- rhombohedral Bi2Sb2STe5 (#160): rVV10 (remark: without LO-TO splitting) top optical phonon 190 cm⁻¹
- CsK3H4 (I4/mmm), at 1.5 GPa: GGA-PBEsol static permittivity 9.9
- monoclinic LiTa2 (#11), at 20 GPa: CHGNet 0.3.0 (machine-learned potential) lowest optical phonon at the zone centre (negative if imaginary) 55.03 cm⁻¹
- BaCoNiSb2 (I-4m2): HSE (remark: doubtful: it relaxed to a cell whose proportions differ from the given one's by over 8%) lowest optical phonon at the zone centre (negative if imaginary) 51.36 cm⁻¹
- RhClI2 (C2/m): MACE-MPA-0+D3(BJ) (machine-learned potential) shear modulus (Hill average) 10.09 GPa, Young's modulus (Hill average) 25.37 GPa, Poisson's ratio (Hill average) 0.257
- monoclinic Pb4PtPd3 (#6): DFT-LDA density of states within about 0.2 eV of the Fermi level 0.354 states/eV per atom
- orthorhombic BeCd4Se2Te3 (#44): GGA-PBEsol lowest optical phonon at the zone centre (negative if imaginary) 28.84 cm⁻¹
- tetragonal ZnFeY2C (#123): HSEsol computed band gap 0.00 eV
- tetragonal AuPd2Ca3 (#123): MACE-MPA-0 (machine-learned potential) (remark: without LO-TO splitting) top optical phonon 191 cm⁻¹
- rhombohedral AlGa3BAs5 (#160): r²SCAN (remark: without LO-TO splitting) top optical phonon 628 cm⁻¹
- M-type lutetium tantalate, -1% uniaxial strain along [001]: optPBE-vdW volume 12.2 Å³ per atom [experimental value: unstrained LuTaO4 (P2/c): volume 11.92 Å³/atom (diffraction)]
- Ga4SiO8 (C2/m), +3% biaxial strain in the (001) plane: HSE computed smallest direct gap 4.146 eV
- trigonal Al2CuNi2 (#156): DFT-LDA energy of formation -0.40 eV per atom
- tetragonal Mg4SrGe3 (#123): DFT-LDA density of states within about 0.2 eV of the Fermi level 0.199 states/eV per atom
- CaNi3B (P4mm): GGA-PBEsol lowest optical phonon at the zone centre (negative if imaginary) 171.8 cm⁻¹
- monoclinic Ga2Na2O2SSe (#6), +2% biaxial strain in the (001) plane, other dimensions held: evGW0@r2SCAN computed band gap 4.44 eV
- Mg2Zr3O8 (C2/m): SevenNet-0 (machine-learned potential) bulk modulus 110 GPa
- B2 CoGa (Pm-3m): optPBE-vdW (remark: without LO-TO splitting) top optical phonon 223 cm⁻¹
- PtTeO3 (P21/m): r2SCAN+rVV10 mean electron mass 0.79 electron masses
- tetragonal PdRh2Ru (#123): rev-vdW-DF2 volume 14.0 Å³ per atom
- hexagonal NaRbCsP (#186): DFT-LDA mean electron mass 0.15 electron masses
- rhombohedral Sn2Cd2SeTe3 (#160), on the lattice of Pb2Sn2SeTe3: r²SCAN (remark: doubtful: the cells may differ in a second way, such as a distortion that only some of them made, so their differences needn't come from the stated change) computed smallest direct gap 0.302 eV
- Ga2MoWO8F2 (P-4m2), -1.6% uniaxial strain along [100]: r²SCAN energy relative to the unstrained cell 1.999 meV/atom, uniaxial stress, positive in tension -3.036 GPa
- orthorhombic AlPt4Ti (#65), +3% biaxial strain in the (001) plane: HSE density of states within about 0.2 eV of the Fermi level 0.339 states/eV per atom, energy relative to the unstrained cell 15.11 meV/atom, mean in-plane stress, positive in tension 5.041 GPa